Calculated properties

Formula & Space group & System & Method & Volume per atom [A^3/atom] & measured \\
\hline
lanthanum arsenide & F$\bar{4}$3m & - & PET-OMAD-S (machine-learned potential) & 38.2 & LaAs (Fm-3m): volume 29.09 Å³/atom (diffraction) \\
Ti$_3$SiO$_8$ & C2/m & under biaxial strain of -1% in the (001) plane & PET-OMat-S+D3(BJ) (machine-learned potential) & 9.7 & - \\
ZrNiAl-type LaPdSn & - & - & PET-OMat-S (machine-learned potential) & 24.3 & - \\
AuAg & Pm-3m & - & PBE & 18.0 & - \\
hafnium silicate & F$\bar{4}$3m & - & MACE-MPA-0 (machine-learned potential) & 23.4 & HfSiO4 (I41/amd): volume 10.73 Å³/atom (diffraction) \\
2H-copper gallium oxide & P6$_3$/mmc & - & MACE-MPA-0 (machine-learned potential) & 11.5 & CuGaO2 (R-3m): volume 11.32 Å³/atom (diffraction) \\
greenockite (cadmium sulfide) & - & - & LDA & 23.9 & volume 25.12 Å³/atom (diffraction) \\
Ga3AlO6 & R3 & -3% biaxial strain in the (0001) plane & GFN1-xTB (tight binding) & 9.9 & - \\